In experiments on ZnS (F-43m), the highest zone-centre phonon is 277 cm⁻¹ (Raman scattering at room temperature). With r2SCAN, we obtain for 15R-ZnS (remark: without LO-TO splitting) a maximum zone-center phonon frequency (no LO-TO splitting) of 341 cm-1.
Calculations on ordered In₀.₈Al₀.₂P in R3m with SevenNet-0+D3(BJ) (machine-learned potential) yield a ΔE_f of -0.24 eV atom⁻¹.
Calculations on orthorhombic TaNaO₃ in Pnma (uniaxial strain ε = -1% along [001]) with PBE yield an energy relative to the unstrained structure of 0.879 meV per atom and a uniaxial tensile stress (negative in compression) of -2.095 GPa.
With PBEsol, we obtain for NbTaO₅ in P2₁/m (at 16 gigapascals) a largest Nb–ligand distance in the first coordination shell of 2.146 Å and a volumetric strain of -6.746 %.